First-principles data

When the B2 nickel monoaluminide(110) surface (#221) (8.2 Å slab) is calculated with PBE, the N(E) within ~0.2 eV of EF is 0.504 states/eV per atom. We ran PBEsol on a N substitutional on O (6-fold site) in A-lanthanum(III) oxide (+1.5% (0001) epitaxial strain, dopant fraction 1/18) and found that its net spin magnetisation per cell is 1 Bohr magnetons. When Pt substituting for Co in NbCoSn (I-4m2) (under -1.5% of biaxial strain in the (001) plane, 1 in 8) is calculated with PBEsol (remark: doubtful), the net spin magnetisation per cell is 0.467 Bohr magnetons and the max. atomic spin moment ms is 0.066 Bohr magnetons. When O substituting for N (site 2 of 4) in alpha-Si3N4 (P31c) (1 in 16) is calculated with PBE+D3 (remark: doubtful: it includes the strain energy of another functional's geometry), the substitution energy E_sub is 1.32 eV. We ran PBE+D3(BJ) on the rock-salt indium(III) arsenide(001) surface (#225) (14.4 Å slab) and found that its N(E) within ~0.2 eV of EF is 0.642 states/eV per atom. We ran PBE on ferroelectric lithium metatantalate (#161) (remark: doubtful: it includes the strain energy of another functional's geometry) and found that its formation energy per atom is -2.75 eV atom⁻¹. Measurements on it find a formation enthalpy of -2.9418 eV/atom (hexagonal, 298 K). When the hexagonal CuNi(11-20) surface (#187) (8.6 Å slab) is calculated with PBEsol, the N(E) within ~0.2 eV of EF is 1.091 states/eV per atom and the max. atomic spin moment ms is 0.483 Bohr magnetons. We ran HSE06@PBE on the θ-aluminium oxide(100) surface (#12) (17.4 Å slab) and found that its VBM depth below vacuum is 8.15 eV. When neutral interstitial B in hexagonal TaN (tantalum mononitride) (#187) (36-atom supercell at -2.4% (0001) epitaxial strain) is calculated with PBEsol, the max. displacement of host atoms is 0.072 Å. When Zr substituting for Hf in HfTiN2 (P4/mmm) (12.5% Zr) is calculated with PBEsol, the cell length a is 3.097 Å, the unit-cell edge length c is 4.371 Å, the mean dopant–neighbour distance over the 6 closest atoms is 2.211 Å and the per-atom volume change ΔV/V0 is 0.317 %. When wurtzite magnesium telluride is calculated with PBEsol, the static k value is 7.9. In the lab, it shows a static permittivity of 6.1 (β, wurtzite). When a (11-20) slab of trigonal LuF3 (lutetium trifluoride) (#164) (3.9 Å slab) is calculated with PET-OMat-S (machine-learned potential), the surface energy σ is 0.16 J/m². We ran PBE on NiAs-type titanium(II) sulfide and found that its V/N is 14.9 Å³/atom. Experimentally, it has a volume of 15.18 Å³/atom (diffraction). We ran revPBE on a neutral F interstitial in cubic AlF3 (aluminum trifluoride) (#221) (F-rich environment, 32 atoms per supercell) (remark: doubtful: it includes the strain energy of another functional's geometry) and found that its E_form is 1.71 eV. We ran PET-MAD-S 1.6 (machine-learned potential) on a neutral Si vacancy (next to 3 Si and 1 Sn) in SnCSi6 (R3m) (32-atom cell, from the pure elements) and found that its E_form is 1.48 eV. We ran HSE06@PBE on a (110) slab of clausthalite (lead(II) selenide) (17.4 Å slab) and found that its electron affinity (EA) is 3.80 eV. As measured, PbSe (Fm-3m) has an electron affinity of 4.2 eV. When Zn2GeSnN4 (Pc) is calculated with PBE, the V/N is 12.8 Å³/atom. We ran PET-MAD-S 1.6 (machine-learned potential) on a P substitutional on S in hexagonal MoTaS2Se2 (#187) (site fraction 1/8) (remark: doubtful: it includes the strain energy of another functional's geometry) and found that its substitution energy E_sub is 1.95 eV. We ran PBEsol on a Zn substitutional on Ga in rhombohedral AlGaO3 (#148) (site fraction 1/8) and found that its substitution energy E_sub is 3.09 eV. When the (001) surface of HfP (Fm-3m) (15.7 Å film) is calculated with r2SCAN, the workfunction is 3.68 eV. When a freestanding sheet of CdI2-type hafnium(IV) selenide (2 layers thick) is calculated with PBE+D3(BJ), the VBM depth below vacuum is 5.44 eV. We ran HSE06 on rhombohedral NbTaLi2O6 (#146) and found that its calculated widest gap in the density of states around EF is 5.056 eV and its calculated energy of the lowest unoccupied state relative to the highest occupied state is 5.056 eV. We ran SevenNet-l3i5 (machine-learned potential) on triclinic SnMg4GeSi2O12 (#1) and found that its V/N is 12.3 Å³/atom. When a sheet of Sn3SiGeC3 (P3m1) (2 layers) is calculated with vdW-DF2 (remark: doubtful), the workfunction is 4.05 eV.